DFT results

When cubic PdAg3 in Pm-3m is calculated with vdW-DF3-opt2 (remark: doubtful), the density of states N(E) averaged over approximately E_F ± 0.2 eV is 0.267 states/eV per atom.
We ran HISS on GeS2 in P3121 (-0.75% biaxial strain in the (0001) plane) and found that its softest optical mode frequency at q = 0 (negative if unstable) is 62.06 cm-1.
When monoclinic Nb3Ru in C2/m is calculated with hybrid DFT (HSE06), the volume is 16.5 A^3/atom.
We ran G0W0+BSE on Sn2HfSiO6 in R3 and found that its binding energy of the first direct exciton is 0.460 eV, its energy of the lowest optically active exciton is 4.411 eV and its index of refraction at 589 nm (excitons included) is 2.167.
When tetragonal BeZnPbSiAs4 in I-4 is calculated with hybrid DFT (HSE06), the calculated smallest direct gap is 1.019 eV.
We ran DFT (r2SCAN) on triclinic SrZrPbO5 in P-1 and found that its softest optical mode frequency at q = 0 (negative if unstable) is -31.54 cm-1, its mean electronic dielectric constant ε_∞ is 4.620 and its directionally averaged long-wavelength refractive index is 2.150.
When gamma-tellurium dioxide in P212121 is calculated with MS0, the volume is 16.1 A^3/atom. Experiment gives TeO2 (P212121) a volume of 15.23 Å³/atom (diffraction).
We ran PET-OMat-S (machine-learned potential) on orthorhombic Ti2AgAl3 in Cmmm (remark: without LO-TO splitting) and found that its highest Γ-point phonon frequency is 317 cm-1.
We ran hybrid DFT (HSE06) on CO2 in C2 and found that its calculated smallest direct gap is 10.11 eV.
We ran MACE-MPA-0 (machine-learned potential) on orthorhombic ordered PbGe0.5Sn0.5 in Pmm2 (at a pressure of 4.5 GPa) (remark: doubtful: it relaxed to a cell whose proportions differ from the given one's by over 8%) and found that its volume is 32.2 A^3/atom.
We ran DFT (r2SCAN) on orthorhombic CaMgC3 in Pmn21 and found that its density ρ is 2.287 g cm⁻³, its nearest-neighbor distance averaged over all atoms is 1.708 Å, its a-axis lattice constant is 3.943 Å, its unit-cell edge length b is 5.733 Å, its unit-cell parameter c is 6.453 Å and its mean nearest-neighbour (NN) distance of magnesium for a coordination number of 5 is 2.416 Å.
We ran DFT (r2SCAN) on indium phosphide (InP) ([110], [001] shear strain component = +2.4%) and found that its nearest-neighbor distance averaged over all atoms is 2.548 Å, its minimum distance from In to its nearest neighbors is 2.548 Å and its longest In–X distance (X = first-shell neighbor) is 2.568 Å.